Simulation summary

formula & symmetry & case & expt. & theory & remark & result \\
\hline
pyrite-type PdSe2 & - & -1.5% biaxial strain in the (010) plane & unstrained PdSe2 (Pbca): volume 21.20 Å³/atom (diffraction) & rev-vdW-DF2 & - & volume per atom 20.0 Å³/atom \\
orthorhombic BeCd2HgTe4 & Pmm2 & - & - & MACE-MPA-0+D3(BJ) (machine-learned potential) & - & B0 46 GPa \\
tetragonal Y2NClI2 & P-4m2 & - & - & SevenNet-l3i5 (machine-learned potential) & without LO-TO splitting & highest-frequency Γ mode without LO–TO splitting 292 cm^-1 \\
CdCl2-type NiCl2 & R-3m & at 4.5 GPa & - & DFT-LDA & - & frequency of the lowest Γ-point optical mode (negative values denote imaginary frequencies) 200.1 cm^-1 \\
trigonal VHfTaC3 & P3m1 & +1% biaxial strain in the (0001) plane & - & DFT (PBE) & - & DOS near EF (about ±0.4 eV) 0.338 states/eV per atom; strain energy Es 3.744 meV/atom; average in-plane stress (σxx + σyy)/2 (tensile > 0) 5.607 GPa \\
monoclinic PtAgAu2 & P2/m & - & - & revPBE & - & DOS near EF (about ±0.4 eV) 0.379 states/eV per atom \\
hexagonal ordered W0.5Mo0.5SeTe & P-6m2 & - & - & rSCAN & - & conduction-band effective mass 0.65 m_e \\
cubic FeAu7 & Im-3m & - & - & DFT (PBE) & - & volume per atom 17.4 Å³/atom \\